Formula	Space group	Case	Method	Remark	Result	experimental value
HfSn2SiO8	#65	(001)-plane biaxial strain: -1.5%	revTPSS	-	volume 11 Å^3/atom	-
ZrTiO4	P-4m2	-	PET-OMat-S (machine-learned potential)	-	volume 11 Å^3/atom	-
TiWCN	R3m	at 3 GPa	DFT (r2SCAN)	-	density of electronic states g(E) within roughly 0.2 eV on either side of the Fermi level 0.312 states/eV per atom; average Fermi velocity 6.544 10⁵ m/s	-
ScGaAs2O8	P-4	on the lattice of ScGaP2O8	hybrid DFT (HSE06)	-	calculated Eg^dir 5.857 eV	-
TiSiC2	#156	P3m1 site ordering, fraction of unlike pairs = 12%	PET-OMAD-S (machine-learned potential)	-	volume 12 Å^3/atom	-
SrIn2Si2	P4mm	-	DFT (PBEsol)	-	volume 29 Å^3/atom	-
bcc Ag	-	-	SevenNet-l3i5 (machine-learned potential)	-	C11 78.25 GPa; C12 89.56 GPa; C44 43.86 GPa	-
rhombohedral Sb	-	-	DFT (PBE)	-	volume 32 Å^3/atom	volume = 30.20 Å³/atom (diffraction)
As2S3	C2/m	on the lattice of As2Se3	PBE+D3(BJ)	-	frequency of the lowest Γ-point optical mode (negative values denote imaginary frequencies) 45.55 cm⁻¹	-
Mn6SnGeC2	P4/mmm	-4.5% biaxial strain in the (001) plane	DFT (LDA)	-	density of electronic states g(E) within roughly 0.2 eV on either side of the Fermi level 0.742 states/eV per atom; spin polarization near the Fermi level -33.67 %; maximum local spin moment 0.878 μB	-
TaMoO4	#14	-	DFT (PBEsol)	-	calculated energy band gap 0.0 eV	-
CoAg3	#25	-	SCAN	-	density of electronic states g(E) within roughly 0.2 eV on either side of the Fermi level 0.329 states/eV per atom; average Fermi velocity 6.842 10⁵ m/s; spin polarization near the Fermi level -28.32 %; maximum local spin moment 2.079 μB	-
Pd3Bi2AlCl2	#119	at a pressure of 0.5 GPa	PBE+D3(BJ)	-	volume 22 Å^3/atom	-
CsCr2O6	Fd-3m	-	DFT (PBE)	-	ρ 4.617 g cm⁻³; mean NN distance 1.979 Å; lattice constant a 9.857 Å; average nearest-neighbor distance at the 6-coordinate Cr site 1.837 Å	-
BaCaLuAsO6	P42/mmc	+1% biaxial strain in the (001) plane	DFT (PBE)	doubtful	hole effective mass (harmonic mean over directions) 1.313 m_0; E_strained − E_unstrained 2.298 meV atom⁻¹	-
Pb2FeTaO6	#25	-	hybrid DFT (HSE06)	not the ground state	net magnetic moment μ 0.5 μB/atom	-
Ag6InSn	#123	-	DFT (LDA)	-	density of electronic states g(E) within roughly 0.2 eV on either side of the Fermi level 0.251 states/eV per atom	-
Mg2SnSiN4	#82	(100)-plane biaxial strain: -3%	MACE-MPA-0+D3(BJ) (machine-learned potential)	-	volume 12 Å^3/atom	-
CsKCl2	R-3m	at 4 GPa	MACE-MPA-0 (machine-learned potential)	-	volume 32 Å^3/atom	-
HfTaCSi	#160	-	PET-OMat-S (machine-learned potential)	-	formation enthalpy -0.6 eV per atom	-
Ge2SSe3	#5	+1.6% strain along [001], no Poisson relaxation	DFT (PBE)	-	mean NN distance 2.334 Å; min. Ge–1NN distance 2.269 Å; maximum first-shell Ge–neighbour separation r_max 2.405 Å	-
ScBiFe2O6	P4/mmm	-	DFT (r2SCAN)	-	net magnetic moment μ 0.6 μB/atom	-
galena (PbS)	-	-	optB86b-vdW	without LO-TO splitting	top zone-centre optical mode 82 cm⁻¹	highest zone-centre phonon = 65.04 cm⁻¹ (300 K, zone-centre TO phonon)
orthorhombic BaTiO3	-	(010)-plane biaxial strain: -1%	GW (G0W0@PBE)	-	calculated energy band gap 3.7 eV	unstrained BaTiO3 (P4mm): band gap = 3.25 eV